Computed values

| compound | symmetry | system | functional | remark | result | lab value |
|---|---|---|---|---|---|---|
| (CH3Cl)2(Cl2) | P2_1/c | - | rev-vdW-DF2 | - | density ρ 1.53 g/cm^3; energy relative to competing phases 173 meV/atom | - |
| MgAuInSe2 | P2_1/m | - | r2SCAN+rVV10 | - | density ρ 7.15 g/cm^3; energy relative to competing phases 47 meV/atom; atomisation energy per atom 3.55 eV per atom; DOS(E_F) 0.09 per eV per atom | - |
| Al6TaV3O16 | P-1 | - | hybrid DFT (HSE06) | - | HSE06 Young's modulus 240 GPa; shear modulus calculated with the HSE06 hybrid functional 94 GPa; K 181 GPa | - |
| manganese mononitride | F-43m | double counting: fixed, bands: pbesol, kelvin: 600 | PBEsol+DMFT at 600 K with a fixed double counting, paramagnetic | - | paramagnetic DMFT band gap 0.0 eV; DMFT persistent local moment 2.56 Bohr magnetons; largest instantaneous local magnetic moment along one axis from DMFT 3.08 Bohr magnetons | - |
| CoPdZn2 | Fm-3m | - | DFT (r2SCAN) | - | density ρ 9.30 g/cm^3; energy relative to competing phases 89 meV/atom; atomisation energy per atom 3.19 eV per atom; DOS(E_F) 0.31 per eV per atom | - |
| Rb2CuPd2S4 | Cmcm | - | r2SCAN+rVV10 | - | B_0 30 GPa | - |
| NaFeGeO4 | Pnma | - | DFT (r2SCAN) | - | shear modulus 82 GPa; E-modulus 206 GPa | - |
| InMo3N5 | P6_3/mmc | - | DFT (r2SCAN) | - | V/N 11.0 Å^3/atom | - |
| ZnNi4O8 | R-3m | - | hybrid DFT (HSE06) | - | V/N 10.5 Å^3/atom | - |
| MnAlSi | Pnma | (001) surface, no spin | DFT (r2SCAN) | - | specific surface energy 2.12 J/m^2 | - |
| Mn2TiGa | Fm-3m | - | DFT (r2SCAN) | - | V/N 14.2 Å^3/atom | - |
| LiMnAl2 | Fm-3m | - | DFT (r2SCAN) | - | V/N 14.3 Å^3/atom | - |
| BaCu2S2 | Pnma | - | hybrid DFT (HSE06) | - | calculated lowest direct bandgap 2.07 eV | band gap = 2.3 eV (α) |
| Tm5ZrMnCo9Si2 | P3m1 | - | DFT (r2SCAN) | 4f moments left out | net spin moment 0.52 Bohr magnetons per atom | - |
| MnHfN2 | I4_1/amd | - | DFT (r2SCAN) | - | formation energy per atom -1.33 eV per atom | - |
| YFe2Ge2 | I4/mmm | element: Fe | r2SCAN, calibrated | - | Fe-57 chemical isomer shift 0.37 mm/s | - |
| TmCrGe | P-6 | - | DFT (r2SCAN) | - | V/N 19.5 Å^3/atom | - |
| MgGe2Bi2 | Pm | - | r2SCAN+rVV10 | - | formation energy per atom -0.04 eV per atom | - |
| Y2FeC | C2/m | - | DFT (r2SCAN) | - | shear modulus 35 GPa; E-modulus 89 GPa | - |
| V9Ni2Si | P-3c1 | - | DFT (r2SCAN) | - | V/N 12.5 Å^3/atom | - |
| magnesium imide | P4/nmm | no spin | DFT (r2SCAN) | - | V/N 11.3 Å^3/atom | MgNH (P6/m): volume = 11.87 Å³/atom (300 K, diffraction) |
| NbCr2GaC2(20-23) slab | P6_3/mmc | - | DFT (r2SCAN) | - | specific surface energy 2.10 J/m^2 | - |
| ε-triiron carbide | - | - | r2SCAN with spin-orbit coupling in second variation | - | μ_orb of the most magnetic atom (r2SCAN) 0.058 Bohr magnetons | - |
| GeSb2S7 | P1 | - | r2SCAN+rVV10 | - | density ρ 3.49 g/cm^3; energy relative to competing phases 40 meV/atom; atomisation energy per atom 3.36 eV per atom | - |